How well do first-principles methods describe ZrGe2 (Cmcm)?

Superconducting temperature
- measured: 0.3 K (oC12 (ZrSi2))
- calculated, anisotropic Eliashberg theory in r2SCAN: 0 K
- calculated, anisotropic Eliashberg theory in PBEsol: 0 K
- calculated, isotropic Eliashberg theory in r2SCAN: 0 K
- calculated, r2SCAN meta-GGA: 0 K
- calculated, isotropic Eliashberg theory in PBEsol: 0 K

Band gap
- measured: 0 eV (oC12 (ZrSi2), a metal, no gap)
- calculated, r2SCAN+rVV10: 0.00 eV
- calculated, LAK: 0.00 eV
- calculated, MS2: 0.00 eV
- calculated, HSE06 hybrid DFT: 0.00 eV
- calculated, BEEF-vdW: 0.00 eV
- calculated, GGA-PBE: 0.00 eV
- calculated, rSCAN: 0.00 eV
- calculated, SOGGA: 0.00 eV
- calculated, LDA (VWN): 0.00 eV
- calculated, GGA-PBEsol: 0.00 eV
- calculated, r2SCAN meta-GGA: 0.00 eV
- calculated, vdW-DF3-opt2: 0.00 eV
- calculated, DFT-LDA: 0.00 eV

Resistivity at 300 K
- measured: 126 μΩ cm (298 K)
- measured: 41.5 μΩ cm
- measured: 410 μΩ cm (298 K)
- calculated, GGA-PBEsol: 27.6 μΩ cm
- calculated, r2SCAN meta-GGA: 27 μΩ cm
- calculated, phonons alone in r2SCAN, at 300 K: 26.76 μΩ cm

Volume
- measured: 17.78 Å³/atom (diffraction)
- calculated, DFT-LDA: 17.59 Å³/atom
- calculated, SOGGA: 17.55 Å³/atom
- calculated, GGA-PBE: 18.47 Å³/atom
- calculated, r2SCAN+rVV10: 18.08 Å³/atom
- calculated, MACE-MPA-0 (machine-learned potential): 18.22 Å³/atom
- calculated, HSE06 hybrid DFT: 18.05 Å³/atom
- calculated, PET-OMat-S (machine-learned potential): 18.53 Å³/atom
- calculated, GGA-PBEsol: 17.74 Å³/atom
- calculated, BEEF-vdW: 18.61 Å³/atom
- calculated, PET-MAD-S 1.6 (machine-learned potential): 18.33 Å³/atom
- calculated, r2SCAN meta-GGA: 18.26 Å³/atom